DFT results

Task: estimate the DFT (LDA) result for L10 NiPt.
Answer: volume 12.5 A^3/atom

Task: estimate the DFT-r2SCAN result for orthorhombic InI (indium(I) iodide) [No. 63].
Answer: volume 37.9 A^3/atom
Measurements on it find a volume of 37.35 Å³/atom (diffraction).

Task: estimate the PET-OMat-S (machine-learned potential) result for rhombohedral Mn3Co4 [No. 166] (ε_biax = -2% in the (0001) plane).
Answer: volume 10.0 A^3/atom

Q: What does CHGNet 0.3.0 (machine-learned potential) give for NaCl-type yttrium arsenide (-1.5% [001] uniaxial strain)?
A: The volume is 24.6 A^3/atom.
Experimentally, unstrained YAs (Fm-3m) has a volume of 24.21 Å³/atom (diffraction).

Q: What does MACE-MPA-0 (machine-learned potential) give for cubic Sr2CuSbO6 [No. 225] (+2% [001] uniaxial strain)?
A: The volume is 12.9 A^3/atom.

Q: What does DFT (LDA) give for orthorhombic In3PAsBi [No. 44]?
A: The volume is 29.4 A^3/atom.

Task: estimate the PET-OMat-S (machine-learned potential) result for GeSi4C4Sn [Imm2] (+1.5% biaxial strain in the (001) plane).
Answer: volume 13.5 A^3/atom

Task: estimate the DFT-r2SCAN result for TaNbP2 [P1].
Answer: volume 15.8 A^3/atom